Computed values

Q: What does r2SCAN give for NaSbS2 in C2/m, No. 12 (ε_biax = +3% in the (001) plane)?
A: The cell volume per atom is 24.4 Å³ per atom.
As measured, unstrained NaSbS2 (P-1) has a volume of 23.95 Å³/atom (diffraction).

Task: estimate the PBE0 result for Mg2HgSe2Te in Cmc21.
Answer: calculated E_gap 2.84 eV